First-principles data

When rhombohedral PbSi₅N₈ (R-3m) (+4.5% biaxial strain in the (0001) plane) is calculated with GFN1-xTB (tight binding), the cell volume per atom is 10.4 Å³/atom.
We ran MACE-MPA-0 (machine-learned potential) on Ba2RuSnO6 (P4/mmm) and found that its cell volume per atom is 14.2 Å³/atom.
We ran PBE on orthorhombic K₄Sb₂O₅ (Amm2) (-2.4% uniaxial strain along [001]) and found that its cell volume per atom is 21.3 Å³/atom.
When cubic perovskite TaSrO₃ (Pm-3m) is calculated with r²SCAN, the cell volume per atom is 13.2 Å³/atom.
When trigonal ordered Mg₀.₅Cd₀.₅Te (P3m1) is calculated with SevenNet-l3i5 (machine-learned potential), the cell volume per atom is 35.5 Å³/atom.
When orthorhombic Na₅RbS₆ (Amm2) is calculated with LDA, the cell volume per atom is 22.6 Å³/atom.
In the lab, CrNiO4 (Cmcm) shows a volume of 11.57 Å³/atom (diffraction). When orthorhombic CrNiO₄ (Cmcm) is calculated with PBEsol, the cell volume per atom is 11.1 Å³/atom.
We ran PBEsol on Pb3Zr2TiO9 (Pm) (-1.6% biaxial strain in the (010) plane) and found that its cell volume per atom is 13.6 Å³/atom.
When tetragonal ZnPbTe₂ (P-4m2) is calculated with PBEsol+U, the cell volume per atom is 35.8 Å³/atom.
When monoclinic AlIn₂ScO₆ (Cm) (+1% uniaxial strain along [100]) is calculated with MACE-MPA-0 (machine-learned potential), the cell volume per atom is 13.1 Å³/atom.
We ran PBE on orthorhombic Al₂B₂N₃As (Amm2) and found that its cell volume per atom is 12.6 Å³/atom.
We ran PBEsol on SnGe3Si2N8 (Pm) (+2% biaxial strain in the (001) plane) and found that its cell volume per atom is 12.6 Å³/atom.
When trigonal SnSi₄C (P3m1) is calculated with MACE-MPA-0 (machine-learned potential) (remark: doubtful: it relaxed to a cell whose proportions differ from the given one's by over 8%), the cell volume per atom is 18.4 Å³/atom.
We ran PBE on orthorhombic IrTaSi₂ (Pmn2₁) and found that its cell volume per atom is 14.5 Å³/atom.
We ran MACE-MPA-0 (machine-learned potential) on pyrochlore Ti₂Lu₂O₇ and found that its cell volume per atom is 11.5 Å³/atom.
When cubic perovskite SnKI₃ (at 6 GPa) is calculated with r²SCAN, the cell volume per atom is 38.6 Å³/atom.